Calculated properties

| crystal | symmetry | functional | result | measured |
|---|---|---|---|---|
| CaPbSr | Pnma | HSE06+D3 | calculated band gap E<sub>g</sub> 0.5 eV | - |
| Ag24Sb7AsS32 | Cm | r2SCANh | calculated band gap E<sub>g</sub> 1.2 eV | - |
| PbSi<sub>3</sub> | P-4m2 | r2SCAN+rVV10 | compression modulus 71 GPa | - |
| GeSe<sub>4</sub>Zn<sub>2</sub> | I-42m | HSE06 | calculated smallest valence-to-conduction band separation at the same k-point 2.52 eV; calculated band gap with SOC 2.40 eV | - |
| Li<sub>16</sub>Mn<sub>7</sub>O<sub>48</sub>Te<sub>8</sub>Ti | R3 | r2SCAN+U | atomic volume 9 Å³/atom | - |
| thiourea (CH4N2S) | Pnma | r2SCAN+rVV10 | atomic volume 10 Å³/atom | volume 11.27 Å³/atom (diffraction) |
| ordered BeGe<sub>0.5</sub>Si<sub>0.5</sub>N<sub>2</sub> | I-4 | r2SCAN+rVV10 | calculated density 4.15 g/cm^3; energy relative to competing phases 7 meV/atom; cohesive energy 5.60 eV atom⁻¹ | - |
| (11-1) BaSrCaWO₆ surface | No. 8 | r2SCAN | adsorption energy for CO bound to a cationic metal or metalloid centre -0.34 eV | - |